DFT results

Y7Ag3 in P63mc was studied in r2SCAN, where its volume equals 28.8 Å3/atom. TaCo4Zn in F-43m was studied in r2SCAN, where its volume equals 12.2 Å3/atom. Within r²SCAN+rVV10, Y6SbAs2Se3 in C2/m is found to have a volume of 25.0 Å3/atom. Within r2SCAN, Sc8C3P2 in C2/m is found to have a volume of 18.6 Å3/atom. Y3IrCu2Al3 in P-62m was studied in r2SCAN, where its volume equals 19.3 Å3/atom. InBi3 in C222 was studied in r²SCAN+rVV10, where its volume equals 31.2 Å3/atom. TbScSb in P4/nmm was studied in r²SCAN+rVV10, where its volume equals 25.4 Å3/atom. Within r2SCAN, Y3N2S in P-3m1 is found to have a volume of 16.7 Å3/atom. dicalcium ruthenate (Ca2RuO4) in I4/mmm was studied in r2SCAN, where its volume equals 12.6 Å3/atom. When Ca2RuO4 (Pbca) is measured, the volume is 12.69 Å³/atom (diffraction). Mg2Au2Al in P4/mbm was studied in r2SCAN, where its volume equals 18.6 Å3/atom. K2ScTiAs2O in Immm was studied in r2SCAN, where its volume equals 22.1 Å3/atom. Cs2YGaCl6 in P21/c was studied in r²SCAN+rVV10, where its volume equals 32.5 Å3/atom.